A sheet of NbMoS4 [Pmmn, No. 59] (1 ML) was studied in HSE06+D3(BJ), where its computed E_gap equals 0.00 eV.

Y5CS5 [C2/m, No. 12] was studied in r2SCAN+SOC, where its computed E_gap equals 0.00 eV.

The (110) surface of V4W3Cr [P4/mmm] (4.3 Å film) was studied in r2SCAN meta-GGA, where its computed E_gap equals 0.00 eV.

Within HSE06 hybrid DFT, the (100) surface of BaIn2Te4 [P4/nbm] (12.7 Å film) is found to have a computed E_gap of 1.95 eV.

MgHfZrZn(110) [P4mm, No. 99] (d_slab = 4.4 Å) was studied in HISS+SOC, where its computed E_gap equals 0.00 eV.

The (100) surface of YZnNiGe2 [I-4m2] (6.0 Å film) was studied in BEEF-vdW, where its computed E_gap equals 0.00 eV.

InZnVF6(11-20) [P312, No. 149] (d_slab = 10.7 Å) was studied in HSE06 hybrid DFT, where its computed E_gap equals 3.20 eV.

The (001) surface of SnGe5 [P21/m] (10.1 Å film, hydrogen-capped) was studied in rev-vdW-DF2, where its computed E_gap equals 0.00 eV.

PtTaNbS4Se2 [Cm] was studied in HSEsol, where its computed E_gap equals 0.00 eV.

HfMn2O3 [P-62c, No. 190] was studied in HSE03, where its computed E_gap equals 0.00 eV.

ziesite (copper pyrovanadate) was studied in r2SCAN meta-GGA (remark: not the ground state), where its computed E_gap equals 1.02 eV. Experiment gives Cu2V2O7 (C2/c) an optical gap of 1.91 eV (at 0.11 GPa, at room temperature, by optical absorption, on a single crystal).

Within HSE06 hybrid DFT, Al5InAs6 [P31m] is found to have a computed E_gap of 2.25 eV.

Mg2PtPd3(100) [Cmmm, No. 65] (d_slab = 6.0 Å) was studied in HSE06 hybrid DFT, where its computed E_gap equals 0.00 eV.

Hg6ZnCdTe8 [P1, No. 1] was studied in HSEsol, where its computed E_gap equals 0.19 eV.

Within r2SCAN meta-GGA, WRu12(001) [Im-3, No. 204] (d_slab = 10.7 Å) is found to have a computed E_gap of 0.00 eV.

Within DFT (PBEsol), HfGe2BiO8(100) [I-4m2, No. 119] (d_slab = 10.2 Å) is found to have a computed E_gap of 0.00 eV.

Within HSE06 hybrid DFT, Cu2InSn(100) [Pmmn, No. 59] (d_slab = 4.1 Å) is found to have a computed E_gap of 0.00 eV.

A sheet of InTe (indium monotelluride) [R-3m, No. 166] (1 ML) was studied in HSEsol, where its computed E_gap equals 2.05 eV. Measurements on InTe (P63/mmc) find a band gap of 1.8 eV (film, 2 layers, scanning tunnelling spectroscopy).

AgInBi(001) [Immm, No. 71] (d_slab = 5.9 Å) was studied in vdW-DF3-opt1, where its computed E_gap equals 0.00 eV.

Within HSE06 hybrid DFT, ScPtNiGa(10-10) [P6_3mc, No. 186] (d_slab = 10.8 Å) is found to have a computed E_gap of 0.00 eV.

NiBiTe(100) [Pmn2_1, No. 31] (d_slab = 11.9 Å) was studied in PBEsol+DMFT, where its computed E_gap equals 0.00 eV.

Within DFT-LDA, NbVO5 [P-1, No. 2] is found to have a computed E_gap of 1.53 eV.

SnTiO3(010) [P2_1/m, No. 11] (d_slab = 5.6 Å) was studied in r2SCAN+rVV10, where its computed E_gap equals 2.53 eV. When bulk SnTiO3 (R-3) is measured, the band gap is 1.82 eV (powder, diffuse reflectance).

Within HISS, FeAlGe(001) [P4/nmm, No. 129] (d_slab = 10.9 Å) is found to have a computed E_gap of 0.00 eV.

Within AM05, Lu4Te2SeS [P2/m, No. 10] is found to have a computed E_gap of 0.00 eV.

Within HSE06 hybrid DFT, BaSrCdAs2 [Cmc21] is found to have a computed E_gap of 1.20 eV.

The (100) surface plane of YTaO4 (yttrium tantalate) [I4_1md, No. 109] (d_slab = 10.4 Å) was studied in HSE06 hybrid DFT, where its computed E_gap equals 4.34 eV. As measured, YTaO4 (P2/c) has an optical gap of 5.1 eV (at an unstated temperature, from absorption and luminescence, on a powder).

Within HSE06 hybrid DFT, TiMn2Ga5(100) [I4/mmm, No. 139] (d_slab = 7.6 Å) is found to have a computed E_gap of 0.00 eV.

Within r2SCAN+rVV10, CsHO(010) [Pnma, No. 62] (d_slab = 8.6 Å) is found to have a computed E_gap of 2.83 eV.

Ca4Ag2InGa [R-3m, No. 166] was studied in DFT (PBEsol), where its computed E_gap equals 0.00 eV.

A (11-20) film of MgTi3O6 (about 8 Å thick (on the ordered crystal's own axes), with C for the outermost O) was studied in HISS, where its computed E_gap equals 1.19 eV.

Within HSE12s, Zr2PdAl [P4/mmm, No. 123] is found to have a computed E_gap of 0.00 eV.